Computed values

1. Fe4RuRh3 [P4/mmm]: r2SCAN meta-GGA volume 13 Å³/atom
2. CuAu-I ordered InGaAs2 [P-4m2]: r2SCAN meta-GGA volume 26 Å³/atom
3. RbAlCl₄ [Pnma]: r²SCAN+rVV10 volume 29 Å³/atom
4. Li2AgSn [F-43m]: r2SCAN meta-GGA volume 18 Å³/atom; vs expt.: volume = 17.58 Å³/atom (diffraction)
5. CrVF4 [P21/c]: r²SCAN+U volume 13 Å³/atom
6. Ca2MgS3 [P-3m1]: r²SCAN+rVV10 volume 21 Å³/atom
7. Ba₂LaN₂ [P6₃/mmc]: r²SCAN+rVV10 volume 27 Å³/atom
8. zinc blende cobalt mononitride: r2SCAN meta-GGA volume 10 Å³/atom
9. Sc₄Ru₇SiAs₅ [Amm2]: r2SCAN meta-GGA volume 16 Å³/atom
10. CsCuMnF₆ [C2/c]: r2SCAN meta-GGA volume 16 Å³/atom
11. CsRbPt [F-43m]: r²SCAN+rVV10 volume 41 Å³/atom
12. Cs₃Ba₂Pa₃O₁₁ [P4/mmm]: r2SCAN meta-GGA volume 19 Å³/atom